We ran GGA-PBEsol on AlAsO4 [#65] (remark: without LO-TO splitting) and found that its highest zone-center phonon is 822 cm-1.

We ran r²SCAN on AgYSrSe3 [#63] and found that its hole mass (harmonic mean over directions) is 0.478 m_e.

We ran PET-MAD-S 1.6 (machine-learned potential) on CuNaC2 [#123] (remark: without LO-TO splitting) and found that its highest zone-center phonon is 1960 cm-1.

We ran MACE-MPA-0 (machine-learned potential) on Nb2LuYO8 [#5] and found that its transverse speed of sound in a polycrystal is 3.093 km/s and its elastic Debye temperature is 443.9 K.

We ran GGA-PBEsol on Ta2InLuO8 [#8] and found that its calculated smallest direct gap is 4.293 eV.

We ran LDA (VWN) on 2H-VTe2 and found that its density of states within about 0.2 eV of the Fermi level is 0.597 states/eV per atom, its spin polarisation near the Fermi level is -24.24 % and its largest spin moment on one atom is 0.730 μB.

When Ni2Pt [#63] is calculated with r²SCAN-L, the volume is 12.5 Å³/atom.

When ZrSi2C3 [#44] is calculated with GGA-PBEsol (remark: doubtful: the gap is so narrow that the bands may be inverted), the electron effective mass is 0.32 m_e.

When AlNiCrTi [#216] (+2.4% uniaxial strain along [001]) is calculated with GGA-PBEsol, the magnetic moment is 0.28 μB/atom.

When Al2InP3 [#119] (+2% uniaxial strain along [001]) is calculated with LDA, the calculated smallest direct gap is 1.665 eV.

We ran PET-OMat-S (machine-learned potential) on TaNiGa [F-43m] (remark: without LO-TO splitting) and found that its highest zone-center phonon is 265 cm-1.

We ran GGA-PBEsol on Sc2B3C [#44] and found that its bulk modulus is 220 GPa.

When In2Pt2CdMg [#115] (+2% biaxial strain in the (001) plane, other dimensions held) is calculated with r²SCAN (remark: doubtful), the energy relative to the unstrained cell is 10.52 meV/atom.

We ran LDA on SrAg2S2 [P-3m1] and found that its volume is 20.7 Å³/atom.

When CdZn2BeSe4 [#111] (on the lattice of BeZn2CdS4) is calculated with SCAN, the calculated smallest direct gap is 2.514 eV.

When InTaO4 [C2/m] (+1.5% uniaxial strain along [010], other dimensions held) is calculated with GGA-PBEsol (remark: without LO-TO splitting), the highest zone-center phonon is 888 cm-1. Experimentally, unstrained InTaO4 (P2/c) has a highest zone-centre phonon of 829 cm⁻¹ (powder, Raman scattering).

We ran PBEsol+DMFT on GaFeGe [#129] and found that its largest lasting moment of a d shell in the paramagnet is 0.289 μB, its largest instantaneous moment of a d shell is 1.700 μB and its mass enhancement of the quasiparticles is 1.381.

We ran GGA-PBEsol on TiZr2GeO8 [#44] (remark: without LO-TO splitting) and found that its highest zone-center phonon is 796 cm-1.

We ran LDA (VWN) on ScKO2 [#194] and found that its calculated band gap is 3.62 eV.

When Zr2La2O5Te2 [#139] (at 6 GPa) is calculated with v2-sregTM, the calculated band gap is 0.81 eV.

We ran PET-MAD-S 1.6 (machine-learned potential) on CdMgTeS [#6] (+3.6% shear strain between [001] and [010]) and found that its lowest optical phonon at the zone centre (negative if imaginary) is 27.81 cm⁻¹.

When VLi2NaS2Se2 [#35] is calculated with GGA-PBEsol, the electron effective mass is 1.93 m_e.

When stannite-type SnMnCu2S4 is calculated with r²SCAN, the volume is 20.3 Å³/atom.

When AuZnRbS2 [#67] is calculated with MACE-MPA-0 (machine-learned potential), the lowest optical phonon at the zone centre (negative if imaginary) is 18.90 cm⁻¹.

When GaCd2AgSe4 [#121] is calculated with LAK (remark: doubtful: it includes the strain energy of another functional's geometry), the formation energy is -0.70 eV/atom.

When HfRh [Cmcm] is calculated with r²SCAN, the volume is 17.5 Å³/atom. Measurements on HfRh (Pm-3m) find a volume of 16.80 Å³/atom (diffraction).

We ran HSE06+D3(BJ) on Sn2HfS6 [#148] and found that its formation energy is -0.98 eV/atom.

We ran vdW-DF3-opt1 on ZrHf2SSe5 [#8] (+2% biaxial strain in the (001) plane, other dimensions held) and found that its calculated band gap is 0.71 eV.

When IrRh2V [#123] is calculated with r²SCAN, the resistivity from phonons at 300 K (in the basal plane) is 10.37 μΩ cm, the resistivity from phonons at 300 K (along c) is 9.797 μΩ cm, the electron-phonon coupling constant λ is 0.280 and the electrons' mean free path at 300 K is 11.02 nm.

We ran rev-vdW-DF2 on Ta2TiB6 [P6/mmm] and found that its density of states within about 0.2 eV of the Fermi level is 0.258 states/eV per atom.

When CoLaSi2 [#63] is calculated with HSE, the calculated band gap is 0.00 eV.

We ran LDA on Al4Ru5Ta [#123] (remark: doubtful: it includes the strain energy of another functional's geometry) and found that its formation energy is -0.61 eV/atom.